Calculated properties

Task: estimate the r²SCAN result for Mo2FeB2 [P4/mbm].
Answer: enthalpy of formation -0.5 eV/atom

Task: estimate the r2SCAN+rVV10 result for SrBi2Mo4O16 [C2/c].
Answer: enthalpy of formation -2.2 eV/atom

Task: estimate the r2SCAN+rVV10 result for BaSe2S [P21].
Answer: enthalpy of formation -1.3 eV/atom

Task: estimate the r²SCAN result for BaMg₂S₃ [Cmcm, orthorhombic].
Answer: enthalpy of formation -1.7 eV/atom

Task: estimate the r²SCAN result for Cs₂B₆H₆ [Fm3̄m, cubic].
Answer: enthalpy of formation -0.4 eV/atom

Task: estimate the r²SCAN result for FeSb2O6 [P42/mnm].
Answer: enthalpy of formation -1.6 eV/atom

Task: estimate the r²SCAN result for Ba₃Rh₇B₂ [R3̄m, rhombohedral].
Answer: enthalpy of formation -0.3 eV/atom

Q: What does r²SCAN give for GaHf₃N₂ [R3m, rhombohedral]?
A: The enthalpy of formation is -1.3 eV/atom.

Task: estimate the r²SCAN result for spinel MgCr₂S₄.
Answer: enthalpy of formation -1.2 eV/atom

Q: What does r2SCAN+U give for AgVO2(SeO3) [Pbcm]?
A: The enthalpy of formation is -1.4 eV/atom.

Task: estimate the r²SCAN result for Mn₄Co₁₁Ge₅ [R3̄m, rhombohedral].
Answer: enthalpy of formation -0.2 eV/atom

Q: What does r²SCAN give for CaRhIn₂ [Pnma, orthorhombic]?
A: The enthalpy of formation is -0.6 eV/atom.

Q: What does r2SCAN+rVV10 give for Tl₂SnF₆ [P3̄m1, trigonal]?
A: The enthalpy of formation is -2.5 eV/atom.

Q: What does r²SCAN give for NbNiRh₂ [R3̄m, rhombohedral]?
A: The enthalpy of formation is -0.5 eV/atom.

Task: estimate the r²SCAN result for Mn₂FeSn₃ [Cmmm, orthorhombic].
Answer: enthalpy of formation 0.0 eV/atom

Task: estimate the r²SCAN result for ReTc₃ [P6₃/mmc, hexagonal].
Answer: enthalpy of formation 0.0 eV/atom

Task: estimate the r²SCAN result for Dy6CoTe2 [Amm2] (no spin).
Answer: enthalpy of formation -0.7 eV/atom

Q: What does HSE give for LaAsTe [Pnma, orthorhombic]?
A: The enthalpy of formation is -1.5 eV/atom.

Task: estimate the r2SCAN+rVV10 result for Mg₂(BO₃)F [Pnma, orthorhombic].
Answer: enthalpy of formation -3.1 eV/atom

Q: What does r²SCAN give for Ca₃Zr₂O₇ [Cmcm, orthorhombic]?
A: The enthalpy of formation is -3.5 eV/atom.

Q: What does r2SCAN+U give for LaCu₇O₁₂ [Im3̄, cubic]?
A: The enthalpy of formation is -1.0 eV/atom.

Q: What does r²SCAN give for Cs₃Ca₂Cl₇ [I4/mmm, tetragonal]?
A: The enthalpy of formation is -2.6 eV/atom.

Task: estimate the r²SCAN result for Ni₃Ga [Pm3̄m, cubic].
Answer: enthalpy of formation -0.3 eV/atom

Task: estimate the HSE result for spinel ZnFe₂O₄.
Answer: enthalpy of formation -1.7 eV/atom
In the lab, it shows a formation enthalpy of -1188 kJ/mol (298.15 K, assessed experimental thermochemistry).